| formula | space group | functional | result | expt. |
|---|---|---|---|---|
| tetragonal SrB2Se4 | No. 97 | HSE06+D3 | calculated smallest direct gap 2.75 eV; D_calc 4.72 g/cc; signed distance to the hull of all other phases (positive above) 6 meV atom⁻¹ | - |
| cubic Ba2Ta2O7 | No. 227 | HSE | calculated smallest direct gap 2.38 eV | - |
| monoclinic KBC2NH9 | No. 14 | HSE06+D3 | calculated smallest direct gap 5.11 eV; D_calc 1.21 g/cc; signed distance to the hull of all other phases (positive above) 144 meV atom⁻¹ | - |
| monoclinic Cu2ZnSiTe2Se2 | No. 5 | HSE | calculated smallest direct gap 1.39 eV; calculated SOC-corrected band gap 1.25 eV | - |
| γ-Mg2SiO4 | - | HSE | calculated smallest direct gap 7.00 eV | Mg2SiO4 (forsterite, Pnma): band gap = 8.7 eV (300 K, normal-incidence specular reflectance) |
| calcite-type AlBO3 | - | HSE | calculated smallest direct gap 8.05 eV | - |
| monoclinic FeTi2O2(PO4)2 | No. 14 | r2SCAN+U | calculated smallest direct gap 2.01 eV | - |
| double perovskite Sr2ZnTeO6 | No. 87 | HSE | calculated smallest direct gap 3.51 eV | Sr2ZnTeO6 (C2/m): band gap = 4.14 eV (powder, 298 K, diffuse reflectance) |
| orthorhombic LaZn3As3 | No. 62 | HSE | calculated smallest direct gap 0.58 eV | - |
| monoclinic SrSiN2 | No. 14 | HSE | calculated smallest direct gap 4.20 eV; calculated SOC-corrected band gap 4.07 eV | band gap = 4.2 eV (powder, diffuse reflectance), optical gap = 4.2 eV (roughly, at an unstated temperature) |
| stibnite Sb2S3 | Pnma | HSE | calculated smallest direct gap 1.96 eV | smallest direct gap = 1.72 eV (single crystal, optical absorption) |
| GdHfF7 | P21 | HSE | calculated smallest direct gap 9.27 eV | - |
| monoclinic CuTaO3 | No. 12 | HSE | calculated smallest direct gap 2.93 eV | CuTaO3 (R-3c): band gap = 2.23 eV (powder, diffuse reflectance) |
| LiAlSe2 | Pna21 | HSE | calculated smallest direct gap 4.17 eV | band gap = 3.6 eV (powder, optical band gap) |
| orthorhombic Na2InCl5 | No. 63 | HSE | calculated smallest direct gap 4.35 eV; calculated SOC-corrected band gap 4.23 eV | - |
| Ag3AsO4 | P-3m1 | HSE | calculated smallest direct gap 1.75 eV; calculated SOC-corrected band gap 1.25 eV | Ag3AsO4 (P-43n): optical gap = 1.55 eV (from a Tauc plot for direct transitions, at an unstated temperature, by diffuse reflectance, on a powder), band gap = 1.55 eV (powder, diffuse reflectance) |
| orthorhombic Ca3SiBr2 | No. 71 | HSE | calculated smallest direct gap 0.76 eV | - |
| downeyite (SeO2) | - | HSE | calculated smallest direct gap 5.43 eV | - |
| cubic BaSnO3 | No. 221 | HSE | calculated smallest direct gap 2.93 eV | smallest direct gap = 3.5 eV (single crystal, onset of direct absorption, approximate, ellipsometry) |
| Li3PaO4 | I4/mmm | HSE | calculated smallest direct gap 5.16 eV; calculated SOC-corrected band gap 4.64 eV | - |
| ZnAu2(CN)4 | C2/c | HSE | calculated smallest direct gap 3.26 eV | - |
| orthorhombic NaAlO2 | No. 33 | HSE | calculated smallest direct gap 5.74 eV | - |
| monoclinic Mg2Ge3O8 | No. 12 | HSE | calculated smallest direct gap 5.60 eV; calculated SOC-corrected band gap 5.32 eV | - |
| orthorhombic Cu2ZnGeSe2S2 | No. 31 | HSE | calculated smallest direct gap 1.45 eV; calculated SOC-corrected band gap 1.44 eV | Cu2ZnGeSe2S2 (alloy, I-4): band gap = 1.69 eV (film, external quantum efficiency edge) |